First-principles data

When unstrained Nb2O5 (orthorhombic T-phase, Pbam) is measured, the band gap is 3.42 eV (powder, UV-vis spectroscopy). With HSE06@PBE, we obtain for R-Nb2O5 [C2/m, monoclinic] (biaxially strained by +2% in the (001) plane) (remark: doubtful: the result may owe much to the strain of another method's geometry) a theoretical direct band gap of 4.789 eV.
Calculations on GeMgN4SiSn [Cm, monoclinic] with HSE06@PBE yield a theoretical direct band gap of 2.471 eV.
Calculations on Ge3N16Si6Zr3 [P1, triclinic] with DFT (r2SCAN) yield a theoretical direct band gap of 3.297 eV.
With B3PW91, we obtain for P2PbSi [P3m1, trigonal] a theoretical direct band gap of 1.956 eV.
With GLLB-SC, we obtain for Ga6P5As [Pmm2] (+1.6% biaxial strain in the (100) plane, other dimensions held) a theoretical direct band gap of 1.735 eV.
With hybrid DFT (HSE06), we obtain for GeSi2O6 [C2] (-2.4% uniaxial strain along [100]) a theoretical direct band gap of 6.747 eV.
Calculations on O6Pb2TiZr [P4mm, tetragonal] (biaxially strained by -1% in the (100) plane) with GLLB-SC yield a theoretical direct band gap of 4.544 eV.
Calculations on I3InTl2 [Cmmm, orthorhombic] with DFT-PBEsol yield a theoretical direct band gap of 1.226 eV.
In experiments on MgO3Zn2 (alloy, P63mc), the band gap is 3.99 eV (film, optical transmission). With HSE06@PBE, we obtain for MgO3Zn2 [I-4m2, tetragonal] (under biaxial strain of +1% in the (100) plane, other dimensions fixed) a theoretical direct band gap of 3.160 eV.
Calculations on GeO4Si [Cmmm, orthorhombic] with hybrid DFT (HSE06) yield a theoretical direct band gap of 4.366 eV.
Calculations on Hf2O9Pb3Zr [P4/mmm, tetragonal] (cell parameters taken from Ba3ZrHf2O9) with hybrid DFT (HSE06) yield a theoretical direct band gap of 3.494 eV.
Calculations on CsI5Pb2 [I4/mcm, tetragonal] with SCAN yield a theoretical direct band gap of 2.208 eV.
Experimentally, AlIn3P4 (alloy, P63mc) has a band gap of 2.05 eV (nanostructure, 300 K, cathodoluminescence). With HSE06@PBE, we obtain for AlIn3P4 [Cm, monoclinic] (-1.6% axial strain in the [001] direction) a theoretical direct band gap of 1.815 eV.
Calculations on Al3Ga3NP5 [Cm, monoclinic] (+1% axial strain in the [010] direction) with PBE0@PBE yield a theoretical direct band gap of 1.385 eV.
Calculations on Pb3ZrTi2O9 [Cmm2] (at 5 GPa) with hybrid DFT (HSE06) yield a theoretical direct band gap of 4.171 eV.
When AlLiSe2 (Pna21) is measured, the band gap is 3.6 eV (powder, optical band gap). Calculations on AlLiSe2 [R3m, rhombohedral] with r²SCANh yield a theoretical direct band gap of 1.934 eV.
With DFT-PBEsol, we obtain for Cl3Li2N3NaSc3 [Cm, monoclinic] (biaxially strained by +1.2% in the (010) plane) a theoretical direct band gap of 3.486 eV.
In the lab, PbS0.5Se0.5 (alloy, Fm-3m) shows a band gap of 0.33 eV (300 K). With DFT (LDA), we obtain for Pb2SSe [R-3m] (remark: doubtful: the gap is so narrow that the bands may be crossed or inverted) a theoretical direct band gap of 0.028 eV.
With RPBE, we obtain for Bi2MgO6Ti [R3, rhombohedral] (under biaxial strain of +1.6% in the (0001) plane, other dimensions fixed) a theoretical direct band gap of 2.694 eV.
Calculations on AuCs2CuO2 [C2/m, monoclinic] with DFT-PBEsol yield a theoretical direct band gap of 1.223 eV.
Calculations on Pb2MgMoO6 [I4/m] with DFT-PBE yield a theoretical direct band gap of 2.005 eV.
Calculations on GeO8SiSn2 [Cmmm, orthorhombic] (biaxially strained by -0.5% in the (010) plane) with WC yield a theoretical direct band gap of 1.528 eV.
Measurements on CdTe (F-43m) find a band gap of 1.44 eV (β, 300 K). Calculations on zinc-blende CdTe [F-43m, cubic] with GW (G0W0 from PBEsol) yield a theoretical direct band gap of 1.380 eV.
With HSE06@PBE, we obtain for BiKO6Zr2 [Pmm2, orthorhombic] (under an applied pressure of 2.5 GPa) a theoretical direct band gap of 4.893 eV.